Calculated properties

Calculations on alpha′-InAg3 with optB88-vdW yield a V/N of 19.1 Å^3/atom. As measured, InAg3 (Pm-3m) has a volume of 17.79 Å³/atom (diffraction). With DFT (LDA), we obtain for Ti2SiGe (P-6m2, No. 187) (-0.8% isotropic strain within the (0001) plane) a V/N of 16.3 Å^3/atom. Calculations on In6Co4Er (I-42m, No. 121) with DFT-PBE yield a formation energy from the elements of -0.07 eV/atom. With PBEsol+D3(BJ)-ATM, we obtain for ZnTlMg2 (F-43m, No. 216) a density of electronic states g(E) within roughly 0.2 eV on either side of the Fermi level of 0.414 states/eV per atom and a mean Fermi speed of 12.46 10⁵ m/s. With DFT-PBE, we obtain for SnAgNaBaSe4 (C2, No. 5) (4 GPa) a softest optical mode frequency at q = 0 (negative if unstable) of 27.93 1/cm. With DFT-PBE, we obtain for antiperovskite InSc3N (under biaxial strain of -4.5% in the (001) plane, other dimensions fixed) a softest optical mode frequency at q = 0 (negative if unstable) of 166.1 1/cm. With DFT-PBE, we obtain for Al2TaNbN4O2 (P1) a computed band gap of 2.84 eV. With DFT-PBEsol, we obtain for HfZr (P-6m2) a K0 of 107 GPa.